[DFT (PBEsol)] GeP2 [Pa-3, #205], at 4 GPa: D(E) averaged from about 0.4 eV below to about 0.4 eV above E_F = 0.224 states/eV per atom
[PBEsol+DMFT] Co2FeAl [Fm-3m]: calculated E_g = 0.00 eV
[r2SCAN meta-GGA] Al2CuAgS2Te2 [C2, #5]: E_f = -0.63 eV atom⁻¹
[r2SCAN meta-GGA] ScAg2Ga2 [I4/mmm]: D(E) averaged from about 0.2 eV below to about 0.2 eV above E_F = 0.607 states/eV per atom
[r2SCAN meta-GGA] Al2MgSeS2Te [P1, #1]: electron effective mass = 0.38 m_0
[HSE06 hybrid DFT] PdNiMnSe6 [P312, #149] (remark: not the ground state): net magnetic moment μ = 0.37 μB per atom
[PET-OMAD-S (machine-learned potential)] AlNaSi [P4/nmm, #129]: average volume per atom = 20.5 Å³ per atom [experiment: volume 21.03 Å³/atom (diffraction)]
[r2SCAN+D3(BJ)] ZnAg2SiSSe3 [Cm, #8]: average volume per atom = 22.8 Å³ per atom
[r2SCAN meta-GGA] GaAg3La2 [Cm, #8]: ρ_calc = 7.736 g/cc, average nearest-neighbor distance ⟨d_NN⟩ = 2.876 Å, lattice constant a = 10.91 Å, b = 4.716 Å, unit cell dimension c = 7.496 Å, ∠(a, c) of the conventional cell = 131.7 deg
[DFT (PBEsol)] SnGeSe4 [C2, #5], -1% uniaxial strain along [100]: average volume per atom = 28.5 Å³ per atom
[r2SCAN meta-GGA] Ni3C [R-3c], +2% uniaxial strain along [11-20]: D(E) averaged from about 0.2 eV below to about 0.2 eV above E_F = 0.617 states/eV per atom, energy relative to the unstrained structure = 1.794 meV atom⁻¹, uniaxial normal stress (compression negative) = 3.091 GPa
[DFT (PBEsol)] In3Al4P7 [R3m], +2.4% uniaxial strain along [1-100]: static ε_r = 11.9
[DSH] In2MgS4 [I-42m, #121]: calculated smallest direct gap = 3.479 eV
[DFT-LDA] GaAl4InN6 [Cm, #8]: InGa5N6–InAl5N6 mixing energy (P31m endmembers as reference) = -3.158 meV atom⁻¹
[DFT (PBEsol)] NbSi3C4 [P3m1, #156]: c33 = 484.6 GPa, c44 = 49.38 GPa, Poisson's ratio (Voigt–Reuss–Hill average) = 0.291, longitudinal sound velocity v_l (polycrystalline) = 9.149 km/s, polycrystalline transverse sound velocity = 4.968 km/s, Θ_D (elastic) = 737.0 K
[r2SCAN meta-GGA] Zn3Mg2STe4 [R3m, #160], +1% biaxial strain in the (11-20) plane: average volume per atom = 28.7 Å³ per atom
[SevenNet-l3i5 (machine-learned potential)] Nb5Fe [P4/mmm]: average volume per atom = 17.0 Å³ per atom
[r2SCAN meta-GGA] HfZr3Ge2N2 [P3m1]: calculated E_g = 0.00 eV
[PBEsol+DMFT] VNbB8 [C2/m, #12], at 12 GPa: largest persistent d-electron local moment in the paramagnet = 0.211 μ_B, max. instantaneous d moment = 1.765 μ_B, quasi-particle mass in units of the bare band mass = 1.141
[GW (G₀W₀@r2SCAN)] Be2SnSiAs4 [I-4], +1.6% biaxial strain in the (110) plane: calculated smallest direct gap = 1.540 eV
[DFT (PBEsol)] V2Fe3Al [P4/mmm]: average volume per atom = 11.3 Å³ per atom
[DFT (PBEsol)] Zn3CdS3Se [R3m, #160], +3% shear strain between [0001] and [11-20]: energy relative to the unstrained structure = 1.351 meV atom⁻¹, τ = 0.678 GPa
[DFT (PBEsol)] Al3P2As [C2/m]: incompressibility = 74 GPa
[HSE06 hybrid DFT] GaAl2Lu2N5 [R-3m, #166], -3.6% uniaxial strain along [1-100], other dimensions held: calculated E_g = 1.93 eV
[PET-MAD-S 1.6 (machine-learned potential)] MgCd2HgSe4 [I-42m], -1.2% biaxial strain in the (001) plane: average volume per atom = 28.2 Å³ per atom
[MEAM (force field)] Cu3Pt2 [R-3m, #166], +2.4% biaxial strain in the (0001) plane: average volume per atom = 13.7 Å³ per atom
[DFT (PBEsol)] MgGa2SnN4 [I-42m]: c13 = 127.4 GPa, c33 = 222.7 GPa, c44 = 113.6 GPa, Poisson's ratio (Voigt–Reuss–Hill average) = 0.286, longitudinal sound velocity v_l (polycrystalline) = 6.822 km/s, polycrystalline transverse sound velocity = 3.732 km/s
[DFT (PBEsol)] Ag5Sc [P-62m, #189]: calculated E_g = 0.00 eV
[r2SCAN meta-GGA] Cu4PtRh [P4/mmm, #123]: average volume per atom = 12.6 Å³ per atom
[DFT (PBEsol)] SnPb4Te5 [R-3m, #166], -2% biaxial strain in the (0001) plane (remark: without LO-TO splitting): highest phonon wavenumber at q = 0 (without LO–TO splitting) = 133 cm^-1
[TASK] AlIn4Sb3P2 [Cm, #8], +1% biaxial strain in the (001) plane, other dimensions held: calculated smallest direct gap = 0.874 eV
[r2SCAN meta-GGA] Ca2Au3Ga [Pmm2]: incompressibility = 62 GPa